[optB88-vdW] BaIrPbO6 (space group P312) (remark: doubtful: it includes the strain energy of another functional's geometry): ΔEf = -1.49 eV per atom
[optB88-vdW] ZrSn2PtSe8 (space group P2/m), at 1 GPa: theoretical energy gap = 0.17 eV
[rVV10] AgF2 (space group Cmce), +1.5% biaxial strain in the (010) plane: cell volume per atom = 14.7 Å3/atom [expt.: unstrained AgF2 (Pbca): volume = 13.59 Å³/atom (diffraction)]
[MACE-MPA-0 (machine-learned potential)] Zr2MnCu (space group Immm), +3% biaxial strain in the (001) plane: cell volume per atom = 17.7 Å3/atom
[MACE-MPA-0 (machine-learned potential)] SrPdMnGe2 (space group I-4m2): C44 = 42.84 GPa, Voigt-Reuss-Hill Poisson ratio ν_VRH = 0.285, polycrystalline longitudinal elastic wave velocity vl = 4.248 km/s, transverse sound velocity vt of the polycrystalline aggregate = 2.330 km/s, ΘD (elastic) = 284.5 K
[HSE06] MnIr4Ge6 (space group I-42m) (remark: not the ground state): ΔEf = -0.43 eV per atom
[HSE06] Sc3Pd2Al4 (space group P-6): electronic density of states near the Fermi level (within about 0.2 eV) = 0.250 states/eV per atom
[optPBE-vdW] ordered Al0.6Ga0.4N (space group I-4m2): directional harmonic mean hole mass ⟨1/mh*⟩⁻¹ = 0.634 m_e